Simulation summary

Within r2SCAN meta-GGA, Ga$_{3}$Bi$_{3}$Te$_{4}$Se$_{2}$ in P-1, no. 2 is found to have an atomic volume of 29.5 Å^3/atom.
Ti$_{5}$Al in Cmmm, no. 65 was studied in SevenNet-l3i5 (machine-learned potential), where its atomic volume equals 17.1 Å^3/atom.
Pb4CdS4Se in R3m was studied in r²SCAN+rVV10, where its atomic volume equals 25.4 Å^3/atom.
TaVMoCu in F-43m, no. 216 was studied in DFT (PBEsol), where its atomic volume equals 14.5 Å^3/atom.
Pb$_{5}$SiC$_{2}$ in R3m, no. 160 was studied in DFT-LDA, where its atomic volume equals 23.2 Å^3/atom.
Within SCAN+rVV10, SrHOBr in P6$_{3}$mc, no. 186 is found to have an atomic volume of 19.8 Å^3/atom.
Within DFT (PBEsol), FrTl2NbS4 in I-42m (-0.8% uniaxial strain along [110]) is found to have an atomic volume of 30.8 Å^3/atom.
Within OFR2, SrLa$_{2}$AlN in P4/mmm, no. 123 is found to have an atomic volume of 26.5 Å^3/atom.
Within r2SCAN meta-GGA, Sc3N2S in Immm is found to have an atomic volume of 13.4 Å^3/atom.
Within rVV10, stannite Cu$_{2}$HgSnS$_{4}$ is found to have an atomic volume of 22.4 Å^3/atom.
Within HSE06 hybrid DFT, CuAgB$_{2}$Se$_{4}$ in P-1, no. 2 is found to have an atomic volume of 20.6 Å^3/atom.
ZrSe$_{2}$I$_{2}$ in C2/m, no. 12 (biaxially strained by -1% in the (001) plane) was studied in r²SCAN+D3(BJ), where its atomic volume equals 32.2 Å^3/atom.
In the lab, NbNO (P21/c) shows a volume of 10.65 Å³/atom (diffraction). Within MS1, β-NbNO is found to have an atomic volume of 10.8 Å^3/atom.
Mg$_{2}$ScSn in P4/mmm, no. 123 was studied in PET-OMAD-S (machine-learned potential), where its atomic volume equals 21.1 Å^3/atom.
Within HSE06 hybrid DFT, Ga$_{3}$Al$_{2}$Bi$_{2}$Sb$_{3}$ in C2, no. 5 is found to have an atomic volume of 30.2 Å^3/atom.
MgZnSSe in R3m (-2.4% biaxial strain in the (10-10) plane) was studied in DFT-LDA, where its atomic volume equals 21.8 Å^3/atom.
Mg$_{3}$N$_{2}$ in R-3c, no. 167 (under an applied pressure of 8 GPa) was studied in DFT (PBEsol), where its atomic volume equals 11.3 Å^3/atom.
Within r²SCAN+D3(BJ), In$_{2}$AlBAs$_{4}$ in Amm2, no. 38 is found to have an atomic volume of 22.7 Å^3/atom.
Within MACE-MPA-0 (machine-learned potential), Cs2Ag2ZrS3Se in P1 is found to have an atomic volume of 31.5 Å^3/atom.
Within DFT-LDA, Ir$_{3}$RhCu in Cm, no. 8 is found to have an atomic volume of 13.2 Å^3/atom.
Within r2SCAN meta-GGA, YNiSi$_{2}$ in Amm2, no. 38 is found to have an atomic volume of 19.1 Å^3/atom.
CaMg2Ga2N4 in Cm was studied in r2SCAN meta-GGA, where its atomic volume equals 12.5 Å^3/atom.
Within mBEEF, TaW$_{2}$B$_{6}$ in R-3m, no. 166 (under uniaxial strain of -1% in the [11-20] direction) is found to have an atomic volume of 8.7 Å^3/atom.
Within SCAN+rVV10, Si$_{4}$GeSn$_{3}$ in Pmm2, no. 25 (under an applied pressure of 1 GPa) is found to have an atomic volume of 24.7 Å^3/atom.